We ran GGA-PBE on monoclinic InAl5P3As3 (space group #8) and found that its E_form is -0.49 eV/atom.
Measurements on AuCu (P4/mmm) at ambient pressure find a volume of 14.39 Å³/atom (diffraction). We ran WC on L10 AuCu (space group #123) (at 1.5 GPa) and found that its atomic volume is 14.2 Å³ per atom.